Compound; Space group; Case; Method; Result; experiment
Ta2WMo6; C2/m; -; r²SCAN+SOC; DOS near E_F (about ±0.2 eV) 0.460 states/eV per atom; -
HfMoAs; P-62m; (10-10) surface plane, 12.2 Å film; DFT-r2SCAN; "nearest-neighbor distance averaged over all atoms 2.624 Å; film thickness t from the outermost nuclear positions 10.60 Å; shortest nearest-neighbor distance 2.493 Å"; -
Mg2PtPd3; Cmmm; -; PET-OMat-S (machine-learned potential); V/N 16 A^3/atom; -
MnCoAlB2; Amm2; -; SevenNet-l3i5 (machine-learned potential); lowest Γ-point phonon frequency excluding acoustic modes (imaginary reported as negative) 179.2 cm⁻¹; -
ScInS3; P2_1/m; -; DFT (LDA); harmonic mean of the directional hole effective masses 0.651 m_e; -
ZrSi2; C2/c; point defect Sn_Zr, 1 in 10; DFT (LDA); DOS near E_F (about ±0.4 eV) 0.256 states/eV per atom; -
triclinic CaSi2O5; -; silicon-site vanadium (site 5 of 5), 1 in 8; DFT-HSE06; ΔE_sub 1.5 eV; -
Au4CuGa; Cmmm; (010) surface plane, 21.7 Å film; r²SCAN+D3(BJ)-ATM; surface formation energy 1.0 J m⁻²; -
L12 NbIr3; -; -; r²SCAN+SOC; DOS near E_F (about ±0.4 eV) 0.410 states/eV per atom; -
Pb2SeTe; Pm; point defect As_Te (site 2 of 3), 1 in 6; DFT-HSE06; "calculated largest energy gap near the Fermi level 0.718 eV; calculated energy separation between the highest filled and lowest empty states 0.000 eV"; undoped PbSe0.5Te0.5 (alloy, Fm-3m): band gap = 0.3 eV (300 K, optical gap)
BiInO3; R3c; (11-20) surface plane, 11.7 Å film; HISS+SOC; calculated electronic band gap 4.0 eV; -
Ni6TiGe4; P-6m2; -; DFT-PBEsol; DOS near E_F (about ±0.4 eV) 0.591 states/eV per atom; -
Zr5Rh4Cu; P4/mmm; -; PET-OMAD-S (machine-learned potential); "stiffness matrix element C44 38.71 GPa; Poisson's ratio ν_H in the Hill approximation 0.414"; -
HfW2O8; P-3m1; atomically thin sheet, 1 layer; HSE06+D3; calculated direct band gap 5.477 eV; -
AgNO3; P2_12_12; (001) surface plane, 15.3 Å film; r²SCAN+SOC; calculated electronic band gap 2.4 eV; -
Ga4N3As; Pmn21; neutral Ga vacancy (site 2 of 4), 32-atom cell; DFT-PBEsol; DOS near E_F (about ±0.4 eV) 0.235 states/eV per atom; -